Calculations on Rb₂LaYTe₄ in P2/m, monoclinic with DFT-PBEsol yield a transverse speed of sound in a polycrystal of 1.800 km/s and an elastic Debye temperature of 177.5 K.
Calculations on delta′-dititanium nitride with DFT (LDA) yield a volume of 12.0 Å³/atom. In the lab, it shows a volume of 12.58 Å³/atom (diffraction).
Calculations on PbRhO₃ in P6₃/mmc, hexagonal with DFT-HSE06 yield an energy of formation of -0.66 eV/atom.
Calculations on Al5P4Sb in R3m (+0.75% uniaxial strain along [0001]) with HSE03 yield a calculated band gap of 0.37 eV.
Calculations on AlNb3 in Immm with DFT-r2SCAN yield a density of 7.216 g/cm³, a mean distance to the nearest neighbour of 2.786 Å, a lattice constant a of 3.525 Å, a lattice constant b of 4.543 Å, a lattice constant c of 8.787 Å and a mean distance from the Nb site to its first shell of neighbours of 2.985 Å. As measured, AlNb3 (Pm-3n) has a density of 7.29 g/cm³.
Calculations on skippenite (Bi₂Se₂Te) (uniaxial strain ε = +1.2% along [0001]) with GFN1-xTB (tight binding) yield a volume of 27.4 Å³/atom. Measurements on unstrained Bi2Se2Te (R-3m) find a volume of 29.43 Å³/atom (diffraction).
With PET-OMat-S (machine-learned potential), we obtain for Pt₂PdFe₉ in P4/mmm, tetragonal (uniaxial strain ε = -0.5% along [001]) an energy relative to the unstrained cell of 0.003 meV/atom and a uniaxial stress, positive in tension of -0.047 GPa.
Calculations on Pb₂MgZnS₄ in Pmm2, orthorhombic (constrained to the Pb₂MgSnS₄ lattice) with DFT (LDA) yield a calculated band gap of 0.67 eV.
With GAM, we obtain for Mg₂CdSnSe₄ in Pmm2, orthorhombic (constrained to the Mg₂PbSnSe₄ lattice) a density of states within about 0.2 eV of the Fermi level of 0.092 states/eV per atom.
With HSE12s+SOC, we obtain for GaPbBi₂ in Fm-3m, cubic a calculated band gap of 0.00 eV.
Calculations on Pt₂CoAl₃ in P4/mmm, tetragonal with PET-OMat-S (machine-learned potential) (remark: without LO-TO splitting) yield a top optical phonon of 344 cm-1.
With rev-vdW-DF2, we obtain for sulfur (S) in C2/c, monoclinic (strained +3% in shear between [010] and [001]) a calculated smallest direct gap of 1.356 eV.